Formula & Space group & System & Method & Remark & Result & experiment \\
\hline
TaZr4W5 & P4/mmm, tetragonal & - & r2SCAN meta-GGA & - & computed E_gap 0.00 eV & - \\
C4H12Br4FeP & F-43m, cubic & biaxial ε∥ = -1%, (001) plane & PBEsol+SOC & - & magnetic moment per atom 0.23 μ_B/atom & - \\
SiO2 & P2_1/c, monoclinic & biaxial ε∥ = -1%, (001) plane & DFT (PBEsol) & - & distance from silicon to the furthest atom in its first coordination sphere 1.626 Å; lattice strain perpendicular to the (001) planes -0.022 % & - \\
KLaCl4 & P4/mmm, tetragonal & keeping the KLaBr4 lattice & PET-MAD-S 1.6 (machine-learned potential) & - & bulk modulus B0 13 GPa & - \\
ZnTa2O6 & P42/mnm & - & DFT (PBEsol) & - & bulk modulus B0 201 GPa & - \\
MgMnRh2 & Fm-3m, cubic & - & r2SCAN meta-GGA & not the ground state & formation energy from the elements -0.45 eV/atom & - \\
alpha-Sr2VO4 & - & biaxial ε∥ = +1.5%, (001) plane & CHGNet 0.3.0 (machine-learned potential) & - & cell volume per atom 13.8 Å3/atom & unstrained Sr2VO4 (I4/mmm): volume = 13.22 Å³/atom (diffraction) \\
Fe8GaC4 & I4/m, tetragonal & keeping the Fe8GaN4 lattice & DFT (PBEsol) & - & magnetic moment per atom 0.72 μ_B/atom & - \\
Cd2HgS3 & Cc, monoclinic & - & HSE06 hybrid DFT & - & computed E_gap 1.38 eV & - \\
Al3PBi2 & P4/mmm, tetragonal & - & PET-MAD-S 1.6 (machine-learned potential) & - & wavenumber of the lowest-lying optical phonon at the Brillouin zone centre (negative if imaginary) -63.94 1/cm & - \\
Fe3Au2 & P4/mmm, tetragonal & - & MACE-MPA-0 (machine-learned potential) & - & cell volume per atom 14.6 Å3/atom & - \\
Mg2Lu2Pt3 & R-3m, rhombohedral & - & PET-OMat-S (machine-learned potential) & - & wavenumber of the lowest-lying optical phonon at the Brillouin zone centre (negative if imaginary) 57.12 1/cm & - \\
Pt5CoCu4Bi2 & Cm, monoclinic & - & r2SCAN meta-GGA & - & magnetic moment per atom 0.19 μ_B/atom & - \\
BaCaTi2O6 & Amm2, orthorhombic & biaxial ε∥ = +1.5%, (010) plane & r2SCAN meta-GGA & - & computed E_gap 2.54 eV & - \\
Sr2LuIn3O8 & R-3m, rhombohedral & - & DD-r2SCANH & - & computed E_gap 4.66 eV & - \\
HfMnIr2 & Fm-3m & - & HSE06 hybrid DFT & - & bulk modulus B0 218 GPa & - \\